Al4TeSeS2 (P3m1) was studied in PBE+D3(BJ), where its lattice constant a equals 3.726 Å, its lattice constant c equals 16.15 Å, its density equals 3.237 g/cm³, its mean distance to the nearest neighbour equals 2.439 Å, its shortest distance from S to its first shell of neighbours equals 2.365 Å and its longest distance from S to its first shell of neighbours equals 2.367 Å.

Sc3InAl2N6 (P3m1) was studied in DFT-PBEsol, where its volume equals 10.4 Å³ per atom.

Experimentally, ZrN (Fm-3m) has a C44 of 138 GPa (295 K, neutron scattering), a Poisson's ratio of 0.25 and a Debye temperature of 515 K (calorimetric). Within DFT (r2SCAN), rocksalt ZrN (Fm-3m) is found to have an elastic constant C44 of 124.1 GPa, a Poisson's ratio (Hill average) of 0.252, a longitudinal speed of sound in a polycrystal of 8.093 km/s, a transverse speed of sound in a polycrystal of 4.662 km/s and an elastic Debye temperature of 671.9 K.

Al3GaSb4 (P-43m) (-2% biaxial strain in the (001) plane) was studied in DFT-PBEsol, where its density equals 4.653 g/cm³, its mean distance to the nearest neighbour equals 2.641 Å, its shortest distance from Ga to its first shell of neighbours equals 2.637 Å, its longest distance from Ga to its first shell of neighbours equals 2.637 Å and its strain normal to the (001) plane equals 1.922 %.

Ti2W2AlC3 (P3m1) (+1.5% biaxial strain in the (0001) plane) was studied in DFT-PBE, where its calculated band gap equals 0.00 eV.

Zn2SnGeN4 (Pc) was studied in GLLB-SC, where its calculated smallest direct gap equals 1.512 eV.

Within MACE-MPA-0 (machine-learned potential), NiPb3P4 (I-42m) (remark: without LO-TO splitting) is found to have a highest zone-center phonon frequency of 302 cm⁻¹.

Within revPBE, an atomically thin sheet of GeTe is found to have an electron affinity of 3.28 eV.

HfZrSn2S8 (C2/m) was studied in DFT (r2SCAN), where its calculated band gap equals 0.72 eV.

Within DFT-PBE, CdZn2SSe2 (Cm) is found to have a volume of 24.1 Å³ per atom.

Sn3Ge4Si3 (Cm) was studied in DFT (r2SCAN), where its formation energy equals 0.12 eV per atom.

Within r2SCAN+D3(BJ), Al4Se3S (P3m1) (remark: without LO-TO splitting) is found to have a highest zone-center phonon frequency of 475 cm⁻¹.

Within TPSS, HfP2S6 (Fdd2) (+1% biaxial strain in the (001) plane, other dimensions held) (remark: doubtful) is found to have a mean electron effective mass of 1.73 electron masses.

Within DFT-PBEsol, Cd5MgS5Se (P3m1) is found to have a formation energy of -0.74 eV per atom.

In4PAs3 (Cmmm) was studied in DFT-PBE, where its density of states within about 0.2 eV of the Fermi level equals 0.571 states/eV per atom.

SnPtS4 (C2/m) (+3% uniaxial strain along [001], other dimensions held) was studied in PET-OMat-S+D3(BJ) (machine-learned potential), where its energy relative to the unstrained cell equals 8.663 meV/atom and its uniaxial stress, positive in tension equals 4.311 GPa.

MnCoPd3Ni3 (P-4m2) (+1% biaxial strain in the (001) plane) was studied in r2SCAN+rVV10, where its density of states within about 0.2 eV of the Fermi level equals 0.579 states/eV per atom, its spin polarisation near the Fermi level equals -54.93 % and its largest spin moment on one atom equals 3.833 μB.

Ta5VN6 (P-62m) was studied in DFT-PBEsol, where its density of states within about 0.4 eV of the Fermi level equals 0.158 states/eV per atom.

SrCdRuO4 (I4mm) was studied in MACE-MPA-0 (machine-learned potential), where its volume equals 13.6 Å³ per atom.

B2 LiAg (+2% uniaxial strain along [110], other dimensions held) was studied in DFT-PBE, where its density of states within about 0.2 eV of the Fermi level equals 0.294 states/eV per atom.

Within DFT-PBE, CsAlSTe (Pmm2) is found to have a formation energy of -0.82 eV per atom.

Within DFT-PBEsol, CsRbMgSe2 (P-4m2) is found to have a volume of 34.5 Å³ per atom.

InAlO3 (R-3) was studied in WC, where its hole mass (harmonic mean over directions) equals 1.871 m_e.

When unstrained LaAlO3 (rhombohedral perovskite, R-3c) is measured, the band gap is 5.5 eV (single crystal, 300 K, VUV optical absorption). cubic LaAlO3 (Pm-3m) (+1.5% biaxial strain in the (001) plane) was studied in hybrid DFT (HSE06), where its calculated smallest direct gap equals 4.818 eV.